α-Mg3Bi2 (P-3m1): theory against experiment

Longitudinal speed of sound. Measurements give 3.12 km/s (polycrystal, resonant ultrasound spectroscopy). Calculations give 3.397 km/s with BLYP+D3(BJ), 3.107 km/s with DFT-PBE, 3.21 km/s with DFT-PBEsol, 3.196 km/s with PET-OMAD-S (machine-learned potential), 3.172 km/s with SevenNet-l3i5+D3(BJ) (machine-learned potential), 3.112 km/s with PET-OMat-S (machine-learned potential), 3.073 km/s with PBEsol+SOC, 3.28 km/s with DFT (LDA), 2.719 km/s with SevenNet-0 (machine-learned potential), 3.297 km/s with DFT-r2SCAN, 3.36 km/s with r2SCAN+rVV10 and 3.29 km/s with PET-OMat-S+D3(BJ) (machine-learned potential).

Shear modulus. Measurements give 13.4 GPa (resonant ultrasound spectroscopy). Calculations give 9.62 GPa with SevenNet-0 (machine-learned potential), 17 GPa with DFT-r2SCAN, 20.16 GPa with BLYP+D3(BJ), 19.3 GPa with r2SCAN+D3, 16.8 GPa with revTPSS, 15 GPa with DFT-HSE06, 15.6 GPa with PBE0, 14 GPa with DFT-PBE, 21.3 GPa with HSE06+D3, 16.96 GPa with DFT (LDA), 16 GPa with vdW-DF3-opt2, 16.8 GPa with HSEsol, 16.24 GPa with PET-OMAD-S (machine-learned potential) and 15.74 GPa with DFT-PBEsol.

Density. Experiment gives 5.945 g/cm³ (298 K), 5.94 g/cm³ (hexagonal) and 5.95 g/cm³. Calculations give 5.84 g/cm³ with DFT-r2SCAN, 5.92 g/cm³ with DFT-PBEsol, 5.82 g/cm³ with optB86b-vdW, 5.91 g/cm³ with r2SCAN+rVV10, 5.99 g/cm³ with HSEsol and 5.694 g/cm³ with DFT-PBE.

Lattice constant a. Experiment gives 4.654 Å (synchrotron powder XRD), 4.67 Å (anti-La2O3 type (D5_2)), 4.666 Å (D5_2 (La2O3 type)) and 4.675 Å (α (low-temperature), La2O3 type). Calculations give 4.627 Å with PBE+D3, 4.672 Å with optB86b-vdW, 4.713 Å with B3LYP, 4.63 Å with r2SCAN+D3, 4.658 Å with DFT-PBEsol, 4.666 Å with PBE0, 4.636 Å with HSEsol, 4.592 Å with revPBE+D3, 4.799 Å with vdW-DF2, 4.669 Å with DFT-HSE06, 4.666 Å with AM05, 4.713 Å with DFT-PBE, 4.604 Å with DFT (LDA) and 4.657 Å with DFT-r2SCAN.

Formation energy. In the lab it is -36.5 kcal/mol, or -0.317 eV/atom (formation enthalpy). Calculations give -0.217 eV/atom with DFT-PBE, -0.208 eV/atom with revPBE+D3, -0.25 eV/atom with vdW-DF2, -0.335 eV/atom with PBE0, -0.29 eV/atom with HSE06, corrected for spin-orbit coupling, -0.24 eV/atom with DFT-PBEsol, -0.237 eV/atom with PW91, -0.251 eV/atom with rev-vdW-DF2, -0.25 eV/atom with vdW-DF3-opt2, -0.321 eV/atom with DFT-HSE06, -0.317 eV/atom with DFT-r2SCAN, -0.317 eV/atom with r2SCAN+D3, -0.284 eV/atom with r2SCAN+rVV10, corrected for spin-orbit coupling and -0.192 eV/atom with MACE-MPA-0+D3(BJ) (machine-learned potential).

Transverse speed of sound. Measurements give 1.522 km/s (polycrystal, resonant ultrasound spectroscopy) and 1.52 km/s. Calculations give 1.475 km/s with PET-OMat-S (machine-learned potential), 1.657 km/s with PET-OMAD-S (machine-learned potential), 1.289 km/s with SevenNet-l3i5+D3(BJ) (machine-learned potential), 1.547 km/s with DFT-PBE, 1.703 km/s with DFT-r2SCAN, 1.311 km/s with SevenNet-0 (machine-learned potential), 1.76 km/s with r2SCAN+rVV10, 1.519 km/s with PBEsol+SOC, 1.822 km/s with BLYP+D3(BJ), 1.577 km/s with PET-OMat-S+D3(BJ) (machine-learned potential), 1.619 km/s with DFT-PBEsol and 1.634 km/s with DFT (LDA).

Lattice constant c. In the lab it is 7.39 Å (hexagonal), 7.401 Å (D5_2 (La2O3 type)), 7.416 Å (α (low-temperature), La2O3 type) and 7.39 Å (trigonal A-type rare earth oxide structure, powder XRD). Calculations give 7.377 Å with vdW-DF-cx, 7.419 Å with DFT-PBE, 7.397 Å with DFT-r2SCAN, 7.497 Å with rVV10, 7.367 Å with DFT-HSE06, 7.346 Å with revTPSS, 7.357 Å with r2SCAN0, 7.743 Å with vdW-DF2, 7.328 Å with DFT-PBEsol, 7.369 Å with PBE0, 7.417 Å with vdW-DF3-opt2, 7.263 Å with revPBE+D3, 7.269 Å with DFT (LDA) and 7.198 Å with HSE06+D3.

Bulk modulus. Measurements give 37 GPa (trigonal CaAl2Si2-type, 300 K, equation of state fit to powder XRD) and 38.4 GPa (resonant ultrasound spectroscopy). Calculations give 41.3 GPa with PBE0, 41 GPa with DFT-r2SCAN, 28.57 GPa with SevenNet-0 (machine-learned potential), 43.19 GPa with DFT (LDA), 40.9 GPa with SCAN, 37.7 GPa with vdW-DF3-opt2, 39.4 GPa with r2SCAN+rVV10, Reuss's bound at 300 K, 40.8 GPa with DFT-HSE06, 40.13 GPa with DFT-PBEsol, 36.4 GPa with PET-OMAD, Reuss's bound at 300 K, on a structure that the potential relaxed and DFT didn't, 43.5 GPa with r2SCAN0, 37.1 GPa with optB88-vdW, 40.7 GPa with MS2 and 36.84 GPa with DFT-PBE.

Debye temperature. Experiment gives 175 K (single crystal, calorimetric, T^3 term of low-temperature heat capacity). Calculations give 178.9 K with DFT-PBEsol, 181.6 K with DFT (LDA), 194 K with r2SCAN+rVV10, 161.5 K with PET-OMat-S (machine-learned potential), 182.8 K with PET-OMAD-S (machine-learned potential), 143.9 K with SevenNet-l3i5+D3(BJ) (machine-learned potential), 169.1 K with DFT-PBE, 175.4 K with PET-OMat-S+D3(BJ) (machine-learned potential), 187.2 K with DFT-r2SCAN, 167.7 K with PBEsol+SOC, 142.6 K with SevenNet-0 (machine-learned potential) and 202.3 K with BLYP+D3(BJ).

Young's modulus. Experiment gives 36 GPa (by resonant ultrasound spectroscopy). Calculations give 41.4 GPa with rev-vdW-DF2, 45 GPa with DFT-r2SCAN, 40 GPa with DFT-HSE06, 43 GPa with MS2, 41.7 GPa with PBE0, 48.2 GPa with r2SCAN+rVV10, 41.76 GPa with DFT-PBEsol, 47.8 GPa with r2SCAN+D4, 40.2 GPa with PET-OMat-S+D3(BJ) (machine-learned potential), 44.1 GPa with revTPSS, 44.3 GPa with SCAN, 42 GPa with vdW-DF3-opt2, 38 GPa with DFT-PBE and 45 GPa with DFT (LDA).